Compound  Symmetry  Case  experiment  Theory  Remark  Highest phonon wavenumber at q = 0 (without LO–TO splitting) [1/cm]
ordered GeS0.25Se0.75  Pmmm  -  -  r²SCAN  without LO-TO splitting  192
MgHg2Se2Te  Imm2  -  -  r²SCAN  without LO-TO splitting  278
Cs2SnSe3  Cmcm  -  -  HSE  without LO-TO splitting  250
L12-ordered NiPt3  -  -  -  SevenNet-0 (machine-learned potential)  without LO-TO splitting  182
MnIrGa  I4mm  -  -  GGA-PBEsol  not the ground state; without LO-TO splitting  286
HfFeNiSi2  I-4m2  under uniaxial strain of -1.6% in the [001] direction  -  GGA-PBEsol  without LO-TO splitting  540
ordered Mg0.2Cd0.4Hg0.4Se  R3m  -  -  GGA-PBEsol  without LO-TO splitting  284
wurtz-stannite copper zinc silicon sulfide  -  -  -  r²SCAN  without LO-TO splitting  516
Sc4GeSe2Te  P2/m  -  -  MACE-MPA-0 (machine-learned potential)  without LO-TO splitting  228
Y2CuZn  P4/mmm  -  -  HSE  without LO-TO splitting  158
LiTlC  F-43m  -  -  PET-OMat-S+D3(BJ) (machine-learned potential)  without LO-TO splitting  350
Sr2CuO3 (distrontium cuprate)  Immm  under uniaxial strain of -1% in the [001] direction  -  GGA-PBEsol  without LO-TO splitting  514
LuScAu2O6  P2/m  (100) in-plane biaxial strain of +3%  -  GGA-PBEsol  without LO-TO splitting  739
ordered Cs0.5Rb0.5MgBi  P4mm  -  -  GGA-PBEsol  without LO-TO splitting  239
Cs2SnI3Br  I4mm  -  -  r²SCAN  without LO-TO splitting  118
Cu2CdTiS4  I-42m  -  -  HSE  without LO-TO splitting  414
FeSi2 (iron disilicide)  P4/mmm  under uniaxial strain of -1% in the [001] direction  -  HSE  without LO-TO splitting  600
scheelite-type CaMoO4  I41/a  -  highest zone-centre phonon 880 cm⁻¹ (scheelite, powder, Raman)  GGA-PBEsol  without LO-TO splitting  873
Mo5Ru3  P4/mmm  -  -  MACE-MPA-0 (machine-learned potential)  without LO-TO splitting  184
InGa3As2Sb2  R3m  -1.5% biaxial strain in the (11-20) plane  -  GGA-PBEsol  without LO-TO splitting  258
MgCdSnS3  P3m1  (11-20) in-plane biaxial strain of +0.5%  -  PET-OMat-S (machine-learned potential)  without LO-TO splitting  277
Y3GaO6  Cmc2_1  at 12 gigapascals  -  r²SCAN  without LO-TO splitting  715
VPdNi2Ge2  P4mm  at 5 GPa  -  PET-OMAD-S (machine-learned potential)  without LO-TO splitting  312
YCd2SbO6  R3  +2.25% shear deformation between [0001] and [11-20]  -  GGA-PBEsol  without LO-TO splitting  689